DFT results

Q: What does r2SCAN give for Y<sub>6</sub>FeSi<sub>2</sub>S<sub>14</sub> (P3)?
A: The calculated band-gap energy is 0.98 eV.

Q: What does HSE06 give for beta-silver monoiodide (P6<sub>3</sub>mc)?
A: The calculated band-gap energy is 2.53 eV.
In the lab, it shows a band gap of 2.8 eV (wurtzite, 300 K).

Task: estimate the r2SCAN result for Na<sub>3</sub>Sc<sub>3</sub>ZrS<sub>8</sub> (R-3m).
Answer: calculated band-gap energy 1.80 eV

Task: estimate the HSE06 result for Ra<sub>3</sub>SrCa<sub>2</sub>Mo<sub>2</sub>O<sub>12</sub> (P-4m2).
Answer: calculated band-gap energy 3.45 eV

Q: What does HSE06 give for KNaCoBr<sub>4</sub> (P2<sub>1</sub>/m)?
A: The calculated band-gap energy is 4.25 eV.

Task: estimate the HSE06 result for HgCoPu<sub>2</sub>O<sub>8</sub> (Cmmm).
Answer: calculated band-gap energy 1.91 eV

Q: What does HSE06 give for NaAg<sub>2</sub>AcF<sub>8</sub> (I422)?
A: The calculated band-gap energy is 3.12 eV.

Q: What does r2SCAN give for CoRhPt<sub>2</sub> (P4/mmm)?
A: The calculated band-gap energy is 0.00 eV.

Task: estimate the HSE06 result for LiRu<sub>2</sub>O<sub>4</sub> (Pnma).
Answer: calculated band-gap energy 0.00 eV

Q: What does HSE06 give for BiMgO<sub>3</sub> (Pnma)?
A: The calculated band-gap energy is 0.00 eV.

Task: estimate the HSE06 result for Cs4CrS4 (P42/nmc).
Answer: calculated band-gap energy 2.47 eV

Task: estimate the HSE06 result for InPS<sub>4</sub> (C222<sub>1</sub>).
Answer: calculated band-gap energy 2.99 eV
In the lab, InPS4 (I-4) shows a band gap of 3.44 eV.